Simulation summary

## rhombohedral BiAlO3 (space group R3c), -1.2% uniaxial strain along [11-20]
MS2 results
conduction-band effective mass: 0.35 m_0

## TaV2C2 (space group Cmc21)
LDA results
D(E) averaged from about 0.2 eV below to about 0.2 eV above EF: 0.455 states/eV per atom

## InB3N4 (space group Amm2), +0.75% biaxial strain in the (010) plane
mTASK results
directional harmonic mean hole mass ⟨1/mh*⟩⁻¹: 0.635 m_0

## full-Heusler MnRh2Si
PBEsol+SOC results
theoretical bandgap energy: 0.00 eV

## SrNb2O6 (space group Pbcn), on the lattice of CaNb2O6
HSE06 results
theoretical bandgap energy: 5.29 eV
observed: unstrained SrNb2O6 (P21/c): band gap = 4.18 eV (powder, UV-vis diffuse reflectance absorption edge)

## CaH2 (space group Fm-3m), +1% biaxial strain in the (001) plane, other dimensions held
LDA results
energy difference ΔE with respect to the unstrained lattice: 0.757 meV atom⁻¹
average in-plane stress (tensile positive): 1.228 GPa

## InGaMgO4 (space group R3m)
PET-OMAD-S+D3(BJ) (machine-learned potential) results
volume: 11.5 A^3/atom

## C26H8F4N4S2 (space group P21/c), at 1.5 GPa
HSE06+D3 results
theoretical minimum direct energy gap: 0.791 eV
directional harmonic mean hole mass ⟨1/mh*⟩⁻¹: 2.657 m_0

## ordered RePtSe2.5Te1.5 (space group P3m1)
r2SCAN+rVV10 results
theoretical bandgap energy: 0.00 eV

## V2Se3SH2 (space group Cm)
HSE06+D3 results
volume: 14.5 A^3/atom

## Ga4NAs3 (space group Cm)
PBEsol results
volume: 19.4 A^3/atom

## CoNiCu3 (space group Fmm2), Fmm2 order
r2SCAN results
magnetic moment per atom: 0.48 Bohr magnetons per atom

## ordered Hg0.4Zn0.6Se (space group R3m)
SevenNet-0 (machine-learned potential) results
remark: without LO-TO splitting
highest optical phonon frequency at Γ: 203 cm^-1

## MgRuGa (space group Amm2)
vdW-DF3-opt1 results
theoretical bandgap energy: 0.00 eV

## HgIn4Sb4Te (space group R3m)
PBEsol results
formation energy from the elements: -0.09 eV per atom

## Ru2CoPt4Al (space group P4/mmm)
PET-OMat-S (machine-learned potential) results
remark: not the ground state
lowest ω_opt(Γ) (< 0 if imaginary): 74.43 cm^-1